First-principles data

According to PBE, hexagonal TaPBr (space group P-6m2) (remark: doubtful: it includes the strain energy of another functional's geometry) has an E_form of -0.24 eV atom⁻¹. According to PBEsol, rocksalt LiH (sheared by +1.8% between the [110] and [001] axes) has a strain energy of 0.379 meV atom⁻¹ and a shear stress of 0.880 GPa. At the PBEsol level, Zr6TiTe2 (space group P-62m) shows an E_form of -0.48 eV atom⁻¹. According to rev-vdW-DF2, orthorhombic GeF2 (space group Pnma) (uniaxially strained by +1.5% along [010]) (remark: doubtful) has a direction-averaged hole mass m_h (harmonic mean) of 6.329 mₑ. At the r2SCAN level, monoclinic BeZnSTe (space group Cm) (remark: doubtful) shows a direction-averaged hole mass m_h (harmonic mean) of 0.342 mₑ. At the LDA level, trigonal S (space group P3221) (at 3 GPa) shows a volume per atom of 18.3 Å3/atom. When S (Fddd) at ambient pressure is measured, the volume is 26.15 Å³/atom (293 K, diffraction). According to PBE, fluorite MgF2 (space group Fm-3m) (remark: without LO-TO splitting) has a highest phonon wavenumber at q = 0 (without LO–TO splitting) of 385 cm⁻¹. In experiments on MgF2 (P42/mnm), the highest zone-centre phonon is 515 cm⁻¹ (polarized Raman scattering at room temperature). At the PBE level, cubic ScNbFe4 (space group F-43m) shows a density of states within about 0.2 eV of the Fermi energy of 0.848 states/eV per atom, a spin polarisation in the vicinity of the Fermi level of -14.93 % and a maximum local spin moment of 1.762 μ_B.